| compound | space group | system | functional | remark | result | experiment |
|---|---|---|---|---|---|---|
| Zn2SeTe | Pmn21 | - | Stillinger-Weber (force field) | - | isotropic shear modulus μ (Hill approximation) 32.16 GPa; E$_{VRH}$ 84.62 GPa; Poisson's ratio (Hill) 0.316; polycrystalline longitudinal sound velocity 4.669 km s⁻¹; shear sound speed (polycrystalline) 2.424 km s⁻¹; Debye characteristic temperature from elastic data 274.1 K | - |
| Zn$_2$GeSiN$_4$ | Pc | ε$_{biax}$ = +1.5% in the (001) plane | DFT (PBEsol) | - | hole effective mass m$_h$* harmonically averaged over directions 1.078 m₀; strain-induced change in total energy 5.624 meV atom⁻¹; average of the two in-plane principal stresses (tension taken as positive) 5.659 GPa | - |
| wurtzite ZnSe | - | - | DFT (PBEsol) | - | isotropic shear modulus μ (Hill approximation) 28.18 GPa; E$_{VRH}$ 73.87 GPa; elastic constant C$_{11}$ 104.9 GPa; elastic constant C$_{12}$ 49.81 GPa; elastic constant C$_{13}$ 37.99 GPa | ZnSe (F-43m): shear modulus 29.1 GPa, Young's modulus 69 GPa |
| Ga4Al3As7 | Cm | Cm order with 52% unlike pairs | DFT (PBEsol) | - | calculated band gap E$_g$ 1.00 eV | - |
| hexagonal close-packed Ti | - | - | PBEsol+SOC | - | D(E) averaged from about 0.2 eV below to about 0.2 eV above E$_F$ 1.103 states/eV per atom; mean carrier speed at the Fermi energy 2.684 10⁵ m/s | - |
| half-Heusler TiPtGe | F-43m | - | LDA+SOC | - | calculated band gap E$_g$ 0.62 eV | - |
| Ge2Bi2Te5 | Cm | - | DFT (PBEsol) | - | cell length a 13.55 Å; length of lattice vector b 6.097 Å; lattice constant c 9.565 Å; mass per unit volume 7.077 g/cm^3; mean nearest-neighbour (NN) spacing 2.873 Å; β (conventional cell) 134.5 deg | Ge2Bi2Te5 (trigonal, P-3m1): density 7.17 g/cm³ (293 K, from X-ray cell) |
| Co-Ni-Cu compound CoNiCu | Imm2 | - | PET-OMat-S (machine-learned potential) | - | V/N 11.1 Å³ per atom | - |
| In$_5$Cl$_9$ (indium chloride) | R$\bar{3}$c | ε$_{biax}$ = +1.2% in the (0001) plane | LAK | doubtful | hole effective mass m$_h$* harmonically averaged over directions 2.975 m₀ | - |
| HfVO$_4$ (hafnium vanadium oxide) | I$\bar{4}$m2 | - | DFT (PBE) | - | D(E) averaged from about 0.2 eV below to about 0.2 eV above E$_F$ 0.565 states/eV per atom; spin polarization near the Fermi level 97.57 %; maximum atom-resolved spin moment 1.014 Bohr magnetons | - |
| VWS2Se2 | P-6m2 | - | PBE+D3(BJ) | - | V/N 18.1 Å³ per atom | - |
| HfW5N6 | C2/m | - | DFT (PBEsol) | - | V/N 10.7 Å³ per atom | - |